Calculations on rhombohedral CrNi3Te4 (No. 160) (spins parallel) with HSE06 yield a largest spin moment on one atom of 3.052 μB.
With PBEsol, we obtain for monoclinic CdMnS2 (No. 8) (+1% biaxial strain in the (100) plane) a largest spin moment on one atom of 4.101 μB, an energy relative to the unstrained cell of 1.248 meV/atom and a mean in-plane stress, positive in tension of 0.950 GPa.
With LDA+U, we obtain for monoclinic F2H4NiO2 (No. 12) a largest spin moment on one atom of 1.718 μB.
Calculations on triclinic C10H2CuF12O4 (No. 2) (at 4 GPa) with HSE06+D3(BJ) yield a largest spin moment on one atom of 0.717 μB.
When Mn3N2 (I4/mmm) is measured, the ordered moment is 3.4 μB (for Mn, 11 K, neutron powder diffraction). With HSE06, we obtain for η-manganese(II) nitride (No. 139) (spins ferromagnetic) a largest spin moment on one atom of 3.863 μB.
With rev-vdW-DF2+SOC, we obtain for hexagonal vanadium ditelluride (No. 186) (at 1 GPa) (remark: doubtful) a largest spin moment on one atom of 0.745 μB.
Calculations on Ba2ScFeO6 (P4/mmm) (spins up-up-down) with r2SCAN yield a largest spin moment on one atom of 2.759 μB.
With PBEsol, we obtain for Sm3S4 (I-43d) (on the lattice of La3S4) a largest spin moment on one atom of 5.387 μB.
Calculations on monoclinic Cu3GeO4 (No. 7) (on the lattice of SnCu3O4) with HSE06 yield a largest spin moment on one atom of 0.384 μB.
Calculations on cubic Ba2MnS6U (No. 225) with r2SCAN+SOC yield a largest spin moment on one atom of 3.985 μB and a largest orbital moment on one atom, in size of 0.445 μB.
Calculations on monoclinic CuF4Ge (No. 15) (at 3 GPa) with r2SCAN0 yield a largest spin moment on one atom of 0.852 μB.
With LDA, we obtain for trigonal F6MoPb (No. 149) (+3% uniaxial strain along [0001]) a largest spin moment on one atom of 1.623 μB.
With HSE06, we obtain for orthorhombic AlO3Ti (No. 62) (+4.5% biaxial strain in the (001) plane) a largest spin moment on one atom of 0.913 μB.
In experiments on CeAg2In (L2_1 (Heusler), Fm-3m), the ordered moment is 0.97 μB (for Ce, neutron diffraction). With PBEsol, we obtain for CeAg2In (P42/mmc) a largest spin moment on one atom of 0.794 μB and an energy relative to the Fm-3m order of 229.8 meV/atom.
With r2SCAN+D4, we obtain for a freestanding sheet of cupric chloride (+1.2% uniaxial strain in its plane, at right angles to a shortest lattice vector) a largest spin moment on one atom of 0.550 μB.
Experiment gives unstrained Mn2V2O7 (alpha, triclinic, P-1) an ordered moment of 5.19 μB (single crystal, for Mn, 4 K, single-crystal neutron diffraction refinement). With r2SCAN+SOC, we obtain for β-Mn2V2O7 (C2/m) (-2.4% biaxial strain in the (001) plane, other dimensions held) a largest spin moment on one atom of 4.428 μB and a largest orbital moment on one atom, in size of 0.003 μB.
Calculations on CdIrF6 (R-3) (on the lattice of HgIrF6) with HSE06 yield a largest spin moment on one atom of 0.632 μB.
With HSE06, we obtain for orthorhombic Ag2CoGeSe4 (No. 31) (spins up-down-up-down) a largest spin moment on one atom of 2.393 μB.
With r2SCAN, we obtain for LiNiNO4 (Pnma) a largest spin moment on one atom of 1.660 μB.
Calculations on tetragonal NOScV (No. 123) with HSE06 yield a largest spin moment on one atom of 2.449 μB.
With LDA, we obtain for Rb4OsO4 (C2/m) a largest spin moment on one atom of 1.239 μB.
With MS1, we obtain for orthorhombic nickel carbodiimide (No. 63) a largest spin moment on one atom of 1.545 μB.
With HSE06, we obtain for monoclinic La5O12V2 (No. 12) (spins ferromagnetic) a largest spin moment on one atom of 0.426 μB.
Calculations on tetragonal Ag2CoS4Sn (No. 82) with r2SCAN yield a largest spin moment on one atom of 2.350 μB.